Simulation summary

Formula; Space group; Case; Theory; Remark; Result; experiment
thiospinel NiCo2S4; -; +1.5% uniaxial strain along [001]; PBEsol; -; "ρ 5.175 g/cm3; average nearest-neighbor distance 2.164 angstrom; shortest Co nearest-neighbour distance 2.218 angstrom; largest Co–ligand distance in the first coordination shell 2.231 angstrom; average transverse strain -0.441 %"; -
half-Heusler LiInSn; -; -; PET-OMAD-S (machine-learned potential); -; cell volume per atom 24.8 Å³ per atom; volume 24.80 Å³/atom (diffraction)
Sn2Ge2STe3; Cm; -; revPBE; doubtful: it includes the strain energy of another functional's geometry; ΔHf -0.19 eV per atom; -
ordered GaP0.2As0.8; I-4m2; -; AM05; -; effective mass of electrons 0.05 m₀; -
CuGaW2O8; P2; -; LDA+U; -; theoretical minimum direct energy gap 0.951 eV; -
Ru2Co2NiSi10; R3m; +1.5% uniaxial strain along [0001]; PBE; -; cell volume per atom 13.9 Å³ per atom; -
BAs; P63/mmc; -3% biaxial strain in the (0001) plane; GFN1-xTB (tight binding); -; cell volume per atom 16.1 Å³ per atom; unstrained BAs (F-43m): volume 13.63 Å³/atom (diffraction)
Ti2TaNbO8; Pm; +2.4% biaxial strain in the (100) plane; PBEsol; -; "largest O–ligand distance in the first coordination shell 2.123 angstrom; strain component in the direction normal to (100) -3.156 %"; -